DFT results

When Ag1 Cd1 N1 [P-6m2, No. 187] is calculated with PBEsol, the lowest optical phonon at the zone centre (negative if imaginary) is 46.16 cm⁻¹.
We ran PET-MAD-S 1.6 (machine-learned potential) on As1 Br1 Hg2 [P3m1, No. 156] and found that its energy of formation is -0.22 eV/atom.
Measurements on SrZrO3 (Pnma) find a volume of 13.79 Å³/atom (diffraction). When cubic SrZrO3 [Pm-3m, No. 221] is calculated with r2SCAN, the volume is 14.3 Å³/atom.
When rock-salt ScP [Fm-3m, No. 225] is calculated with PBEsol (remark: without LO-TO splitting), the top optical phonon is 323 cm-1.
We ran RPBE on a sheet of RuNiCl6 (-1% biaxial strain in its plane) and found that its ionization energy is 6.15 eV.
As measured, Nb1 O4 Y1 (C2/c) has a volume of 12.22 Å³/atom (diffraction). When Nb1 O4 Y1 [Cmmm, No. 65] is calculated with PET-OMAD-S (machine-learned potential), the volume is 13.1 Å³/atom.
In the lab, unstrained Te (P3121) shows a hole mass of 0.19 m_e (density-of-states). We ran r2SCAN on trigonal Te [P3121, No. 152] (biaxially strained by -2% in the (0001) plane) and found that its hole mass (harmonic mean over directions) is 0.163 m_e, its energy relative to the unstrained cell is 1.602 meV/atom and its mean in-plane stress, positive in tension is -0.371 GPa.
We ran PBE on beta-GaAlO3 ([010] axis strained uniaxially by +1.5%) and found that its longest distance from Ga to its first shell of neighbours is 2.116 Å and its mean transverse strain is -0.414 %.
When unstrained ZnO (P63mc) is measured, the band gap is 3.2 eV (300 K). We ran GW (G0W0@LDA) on rock-salt ZnO [Fm-3m, No. 225] (biaxially strained by +1.6% in the (001) plane) and found that its calculated smallest direct gap is 3.620 eV.
When B1 Sb1 [P-6m2, No. 187] is calculated with rev-vdW-DF2 (remark: doubtful: the gap is so narrow that the bands may be crossed or inverted), the calculated smallest direct gap is 0.213 eV.
When a two-dimensional structure of Ga1 Sb1 Se3 (lattice fixed to that of InSbSe3) is calculated with AM05 (remark: doubtful), the work function is 5.38 eV.
When O3 Pb1 Zr1 [Amm2, No. 38] (biaxially strained by +1.2% in the (001) plane) is calculated with HSEsol, the calculated band gap is 3.59 eV.